DFT results

According to PET-OMat-S (machine-learned potential), Pb at the Bi position in LiBi in P4/mmm, tetragonal (substitution level 1/16) has a substitution energy of 0.1 eV.
At the GFN1-xTB (tight binding) level, Ge4SiC in P3m1 shows a density of states within about 0.4 eV of the Fermi level of 0.159 states/eV per atom.
At the SevenNet-0 (machine-learned potential) level, Ti3CoPd2Ge3 in Amm2, orthorhombic shows a bulk modulus of 134 GPa.
At the PBE+D3(BJ) level, P at the Se position in 1T-tantalum diselenide in P-3m1, trigonal (12.5% P doping, -3% biaxial strain in the (0001) plane) shows a lattice constant a of 3.337 Å, a lattice constant c of 6.126 Å, a mean distance from the doped site to its 3 nearest neighbours of 2.458 Å and a change in volume per atom of -1.972 %.
At the HSE06@PBE level, 6H-ZnS in P63mc shows a calculated smallest direct gap of 3.603 eV. In experiments on it, the band gap is 3.84 eV (6H).
According to r²SCAN, FePtNi in P1, triclinic has a density of states within about 0.4 eV of the Fermi level of 0.762 states/eV per atom, a spin polarisation near the Fermi level of -60.48 % and a largest spin moment on one atom of 3.233 μB.
At the HSE06 level, the (010) surface of ordered Sb2Se1.5Te1.5 in C2/m, monoclinic (8.3 Å thick film) shows an electron affinity of 3.9 eV.
At the rev-vdW-DF2 level, a nanosheet of orthorhombic tin monoselenide in Pnma, orthorhombic (1 monolayer) shows an ionization energy of 4.5 eV. When SnSe (orthorhombic (GeS-type, Pnma)) is measured, the ionisation energy is 4.92 eV ((100) face, XPS secondary cut-off).
At the r²SCAN level, the (10-10) surface of dhcp aluminum in P63/mmc, hexagonal (7.4 Å thick film) (remark: doubtful) shows a density of states within about 0.2 eV of the Fermi level of 0.470 states/eV per atom.
At the PBEsol level, the (010) surface of Sr3P4 in Fdd2, orthorhombic (12.9 Å thick film) shows an ionization energy of 3.3 eV.
At the HSE06 level, a neutral B-site vacancy in B4SbP3 in P-43m, cubic (32-atom host supercell) shows a calculated gap between filled and empty levels of 0.000 eV.
According to revTPSS, a neutral Mo-site vacancy (next to 6 S) in ordered MoS1.5Se0.5 in P3m1, trigonal (24-atom host supercell) has a net spin moment of the cell of 1.935 μB and a largest spin moment on one atom of 0.254 μB.
According to PBEsol, In at the Pt position in a sheet of platinum ditelluride (PtTe2) (8.33% In doping) has a work function of 4.8 eV.
At the HSE06@PBE level, the (001) surface of PbSeO3 in P21/m (12.8 Å film) shows a calculated band gap of 4.5 eV. In the lab, bulk PbSeO3 (P21/m) shows a band gap of 3.17 eV.
At the PBE level, the (100) surface of TiVO4 in Cmmm, orthorhombic (9.7 Å thick film) shows a net magnetic moment of 0.2 μB/atom.
According to PBEsol, szomolnokite (H2FeSO5) in C2/c (remark: not the ground state) has a lattice constant a of 6.800 Å, a lattice constant b of 7.799 Å and a lattice constant c of 7.581 Å. In the lab, H2FeSO5 (C2/c) shows a = 7.086, b = 7.55 Å (295 K, synchrotron powder X-ray diffraction, on the paper's own axes).
According to PET-OMat-S (machine-learned potential), the (100) surface of Nb3CN2 in C2/m, monoclinic (4.7 Å thick film) has a surface energy of 2.7 J/m2.
At the PBEsol level, the (0001) surface of Mo3TlSe3 in P63/m (4.5 Å film) shows a mean distance to the nearest neighbour of 2.589 Å, a distance between the film's outermost nuclei of 2.373 Å and a shortest distance between two atoms of 2.511 Å.
According to PBEsol, a neutral O-site vacancy (next to 1 Ir, 1 Ti and 1 W) in WTiIr2O8 in Immm, orthorhombic (24-atom supercell, elemental reference states) has a formation energy of 3.8 eV.
At the PBE level, Mg at the Sc position in Sc2Ti2O7 in C2/m, monoclinic (25% Mg doping) shows a net spin moment of the cell of 1 μB and a largest spin moment on one atom of 0.158 μB.
At the PBEsol level, the (11-20) surface of KTiS2 in R-3m, rhombohedral (5.5 Å thick film) shows a net magnetic moment of 0.0 μB/atom.
According to PBE, Ga at the Ag position in CaAg in Cmcm, orthorhombic (substitution level 1/12) has a density of states within about 0.4 eV of the Fermi level of 0.594 states/eV per atom.
According to HSE06+D3(BJ), ordered CuIn0.5Al0.5O2 in P-3m1, trigonal has a calculated widest gap near the Fermi level of 1.997 eV and a calculated gap between filled and empty levels of 1.997 eV.
According to r2SCAN+D3(BJ), the (10-10) surface of wurtzite magnesium selenide (11.0 Å thick film) has an ionization energy of 6.5 eV.
At the PBEsol level, the (11-20) surface of RuCoNi in P3m1, trigonal (6.4 Å thick film) shows a surface energy of 2.8 J/m2.
According to MACE-MPA-0+D3(BJ) (machine-learned potential), Si at the Ga position (site 1 of 3) in ordered Ga0.75Al0.25As in Pm, monoclinic (substitution level 1/12) has a substitution energy of 0.6 eV.
At the PBE level, WMoN2 in Imm2 shows a density of states within about 0.4 eV of the Fermi level of 0.550 states/eV per atom.
At the LDA level, ordered Ta0.75Nb0.25NBr in P3m1, trigonal shows a formation energy of -0.9 eV/atom.
At the MACE-MPA-0 (machine-learned potential) level, ordered In0.5Ga0.5Sb in P3m1, trigonal shows a lowest optical phonon at the zone centre (negative if imaginary) of 42.86 cm⁻¹.
According to PBE, the (010) surface of WGeSi in Fmm2, orthorhombic (20.9 Å thick film) has a mean distance to the nearest neighbour of 2.598 Å, a distance between the film's outermost nuclei of 19.20 Å and a shortest distance between two atoms of 2.519 Å.
According to PBEsol, the (010) surface of HfZr2Ni3Al3 in Amm2, orthorhombic (17.7 Å thick film) has a surface energy of 2.3 J/m2.
According to PW91, BaPb3S2O10 in Cm, monoclinic has a formation energy of -1.6 eV/atom.